{"formula": "rhombohedral germanium diiodide (GeI2)", "sg": "R-3m, rhombohedral", "case": "2D form, number of layers: 1", "xc": "rVV10", "hole conductivity effective mass (directional harmonic mean) [m0]": 0.886}
{"formula": "orthorhombic Fe5B2(100)", "sg": "Cmmm, orthorhombic", "case": "5.8 Å thick", "xc": "AM05", "net magnetic moment μ [μB per atom]": 1.63}
{"formula": "B4 magnesium sulfide(11-20)", "case": "18.1 Å thick", "xc": "HSEsol", "calculated minimum direct band gap [eV]": 4.406}
{"formula": "tetragonal ZnCa2N2", "sg": "I4/mmm, tetragonal", "xc": "GGA-PBEsol", "a-axis lattice constant [Å]": 3.550, "c-axis lattice parameter [Å]": 12.46, "theoretical density [g/cm³]": 3.670, "average distance from each atom to its closest neighbor [Å]": 2.044, "average nearest-neighbor distance around Zn (CN = 2) [Å]": 1.824, "measured": "a = 3.583, c = 12.658 Å (powder X-ray diffraction)"}